Calculated properties

Crystal	Space group	System	experimental value	Functional	Remark	Result
α-LiFeO2-type lithium indium oxide	-	biaxially strained by +3% in the (001) plane, cell otherwise fixed	-	PBEsol+D3(BJ)	-	strain energy 18.70 meV/atom; mean in-plane stress (negative in compression) 8.376 GPa
trigonal ordered Ga$_{0.5}$Al$_{0.5}$P	P3m1	ordering with P3m1 symmetry, 38% of pairs unlike	-	GFN1-xTB (tight binding)	-	average volume per atom 21.9 Å³/atom
rock-salt tin monoselenide	-	uniaxial strain ∥ [001]: +0.75%	-	DFT-LDA	without LO-TO splitting	top zone-centre optical mode 53 cm⁻¹
cubic Ti$_{2}$CaGeO$_{6}$	Fm$\bar{3}$m	at 9 GPa	-	GLLB-SC	-	computed lowest direct bandgap 4.261 eV
orthorhombic Sc$_{2}$GaAl$_{2}$P$_{5}$ (scandium gallium aluminum phosphide)	Imm2	-	-	SevenNet-0 (machine-learned potential)	-	average volume per atom 22.9 Å³/atom
c-boron nitride	-	uniaxial strain ∥ [111]: +1.5%	unstrained BN (F-43m): volume = 5.91 Å³/atom (diffraction)	GGA-PBEsol	-	average volume per atom 5.9 Å³/atom
cubic spinel trimanganese tetraoxide	-	-	Mn3O4 (I41/amd): ordered moment = 4.65 μB (for Mn, the largest, on the Mn²⁺ site, at 4.2 K, by neutron diffraction)	GGA-PBE	-	near-Fermi-level density of states (DOS, window half-width ≈ 0.4 eV) 0.643 states/eV per atom; near-E$_{F}$ spin polarization 69.87 %; highest spin moment of any atom 3.567 μB
Pb3SnSe4	P4/mmm	-	-	DFT-LDA	-	average volume per atom 26.6 Å³/atom